Crystal  Symmetry  Case  Functional  Remark  Result  expt.
MgRuCo2C  P4/mmm  +3% biaxial strain in the (001) plane  DFT (LDA)  -  DOS near E_F (about ±0.2 eV) 1.068 states/eV per atom; spin polarization ratio near the Fermi energy -49.11 %; maximum local spin moment 0.800 Bohr magnetons; magnetocrystalline anisotropy energy E_MCA (positive favors an easy axis) -0.042 meV/atom; magnetocrystalline anisotropy energy per unit volume (positive values favor an easy axis) -0.582 MJ/m³; m_L (most magnetic element) 0.023 Bohr magnetons  -
Ca3MgZn2N2Bi2  Pm  -  PET-OMat-S (machine-learned potential)  doubtful: it relaxed to a cell whose proportions differ from the given one's by over 8%; without LO-TO splitting  top zone-centre optical mode 556 1/cm  -
rhombohedral MgGeN2  No. 166  -  mTASK  -  directionally averaged hole effective mass (harmonic mean) 0.631 m0  -
Ag2SiS3  Cc  on the lattice of Ag2GeS3  DFT-r2SCAN  -  directionally averaged hole effective mass (harmonic mean) 1.484 m0  -
tetragonal MnPt9Au2  No. 123  -  optB88-vdW  -  DOS near E_F (about ±0.4 eV) 0.943 states/eV per atom; spin polarization ratio near the Fermi energy 6.86 %; maximum local spin moment 3.646 Bohr magnetons  -
triclinic CuMnO2  No. 2  -  DFT-PBEsol  -  directionally averaged hole effective mass (harmonic mean) 1.608 m0; maximum local spin moment 3.475 Bohr magnetons  ordered moment = 3.03 μB (triclinic low-temperature crednerite (C-1 setting), for Mn, 4 K, neutron powder diffraction)
orthorhombic MoIr3  No. 63  -  DFT-HSE06  -  DOS near E_F (about ±0.4 eV) 0.470 states/eV per atom  -
monoclinic ZrScCu2Si2  No. 11  -  DFT-PBEsol  -  DOS near E_F (about ±0.4 eV) 0.473 states/eV per atom  -